Calculated properties

We ran rev-vdW-DF2 on nickel chlorostannate (space group R3) and found that its net magnetic moment is 0.2 μB per atom. We ran PBEsol on Be₅Pd (space group F4̄3m) (+0.5% biaxial strain in the (110) plane) and found that its density of states within about 0.2 eV of the Fermi level is 0.147 states/eV per atom. We ran PBEsol on SrPb₂Zr₂Nb₂O₁₂ (space group R3̄m) and found that its formation energy is -2.7 eV per atom. When ordered CuS₀.₅Se₀.₅ (space group P3m1) is calculated with PET-OMat-S (machine-learned potential), the formation energy is -0.2 eV per atom. When Mg2Bi (space group P6/mmm) is calculated with LDA (remark: doubtful), the density of states within about 0.2 eV of the Fermi level is 0.551 states/eV per atom. When SrSc₂HfO₆ (space group Imm2) (+1.5% biaxial strain in the (001) plane) is calculated with PBE, the theoretical band gap is 3.9 eV. We ran r2SCAN+rVV10 on PtReSe₂Te₂ (space group Pm) and found that its mean distance from the Re site to its 6 nearest neighbours is 2.603 Å. We ran PBEsol on ordered Sc₀.₅In₀.₅N (space group P3m1) and found that its volume is 15 Å³ per atom. When CrTiTaN3 (space group P-3m1) is calculated with PBEsol, the density of states within about 0.4 eV of the Fermi level is 0.439 states/eV per atom, the spin polarisation near the Fermi level is -4.36 % and the largest spin moment on one atom is 2.014 μB. When scheelite-type HfSiO4 (space group I41/a) is calculated with HSE06@PBE, the theoretical band gap is 6.9 eV. As measured, HfSiO4 (amorphous) has a band gap of 6.0 eV. When Fe₂PBr (space group R3̄m) (at 6 GPa) is calculated with revTPSS (remark: doubtful), the density of states within about 0.2 eV of the Fermi level is 0.279 states/eV per atom and the spin polarisation near the Fermi level is -44.21 %. When HgMnTe₂ (space group Cm) is calculated with PBEsol, the density is 6.703 g/cm³, the mean distance to the nearest neighbour is 2.697 Å, the lattice constant a is 7.691 Å, the lattice constant b is 4.530 Å, the lattice constant c is 7.694 Å and the β of the conventional cell is 109.2 °. We ran SevenNet-l3i5 (machine-learned potential) on Ni₂WSn (space group Fm3̄m) and found that its longitudinal speed of sound in a polycrystal is 4.588 km/s, its transverse speed of sound in a polycrystal is 1.808 km/s and its elastic Debye temperature is 251.9 K. When Fe7CoNi6 (space group P4/mmm) (-2.4% uniaxial strain along [001]) is calculated with PBEsol, the theoretical band gap is 0.0 eV. We ran PET-OMat-S (machine-learned potential) on ordered InAs₀.₄Sb₀.₆ (space group R3m) and found that its formation energy is -0.1 eV per atom. We ran HSEsol on bismuthyl bromide (space group Pnma) (+0.75% biaxial strain in the (001) plane) and found that its theoretical smallest direct gap is 3.760 eV. Experiment gives unstrained BiOBr (P4/nmm) a smallest direct gap of 3.0 eV (293 K, optical absorption). We ran r2SCAN+D3(BJ) on AuBiCl₄ (space group Cmmm) (at 3 GPa) and found that its theoretical smallest direct gap is 1.383 eV. We ran PBEsol on Hf₃SnO₈ (space group Amm2) and found that its mean electron effective mass is 0.52 electron masses. When a 2D sheet of CrMoO₆ is calculated with r²SCAN (remark: doubtful), the ionization potential is 8.7 eV. When Ba2NiWO6 (space group Fm-3m) is calculated with r²SCAN, the density is 7.728 g/cm³, the mean distance to the nearest neighbour is 2.137 Å, the lattice constant a is 8.078 Å and the mean distance from the Ba site to its 12 nearest neighbours is 2.857 Å. Experimentally, Ba2NiWO6 (Fm-3m) has a = 8.067 Å (powder XRD). When macedonite (lead titanium oxide) (-2% biaxial strain in the (110) plane) is calculated with GW (G0W0 from PBE), the theoretical smallest direct gap is 3.703 eV. When ordered In₀.₂Ga₀.₈P (space group R3m) is calculated with GFN1-xTB (tight binding) (remark: without LO-TO splitting), the highest zone-center phonon frequency is 368 cm⁻¹. When Hf₂CO (space group R3̄m) is calculated with PBE, the lattice constant a is 3.260 Å, the lattice constant c is 16.11 Å, the density is 12.93 g/cm³ and the mean distance to the nearest neighbour is 2.278 Å. When AlGaAsP (space group Pmm2) (-2.4% biaxial strain in the (010) plane) is calculated with r²SCAN, the mean electron effective mass is 0.34 electron masses. We ran PET-OMat-S (machine-learned potential) on Ge₃Si₅C₅Sn₃ (space group R3m) (+4.5% biaxial strain in the (0001) plane) and found that its volume is 18 Å³ per atom. When β-GaAlO3 (space group C2/m) (+3.6% biaxial strain in the (010) plane) is calculated with RPBE, the energy relative to the unstrained cell is 26.67 meV/atom and the mean in-plane stress, positive in tension is 10.53 GPa. When tantalum monoarsenide (space group I4₁md) is calculated with MACE-MPA-0 (machine-learned potential), the bulk modulus is 200 GPa. We ran GFN1-xTB (tight binding) on Ga2AlP2As (space group P3m1) (remark: without LO-TO splitting) and found that its highest zone-center phonon frequency is 366 cm⁻¹. We ran rev-vdW-DF2 on PbCuTiO₄ (space group I4mm) and found that its density of states within about 0.2 eV of the Fermi level is 0.126 states/eV per atom. When BaSnZr₂O₆ (space group P4/mmm) (at 4 GPa) is calculated with PET-OMAD-S (machine-learned potential), the volume is 14 Å³ per atom. We ran PBEsol on Cs2SeBr6 (space group Fm-3m) (-1% biaxial strain in the (001) plane) and found that its volume is 33 Å³ per atom. When fcc nickel is calculated with PBE, the elastic constant C12 is 156.1 GPa, the elastic constant C44 is 129.1 GPa and the largest spin moment on one atom is 0.669 μB. Experimentally, it has a C12 of 147 GPa (fcc, single crystal), a C44 of 118 GPa (fcc, single crystal, 298 K) and an ordered moment of 0.6 μB (fcc, for Ni, 0 K, neutron diffraction).